First-principles data

compound  space group  system  theory  result  experiment
rhombohedral perovskite NbKO<sub>3</sub>  -  -1% uniaxial strain along [0001]  DFT (LDA)  volume 12 Å³ per atom  unstrained NbKO3 (P4mm): volume 12.98 Å³/atom (diffraction)
CdMnSe2  C2/m  -1% biaxial strain in the (010) plane  DFT (PBE)  net spin moment 0.0 μ_B/atom  -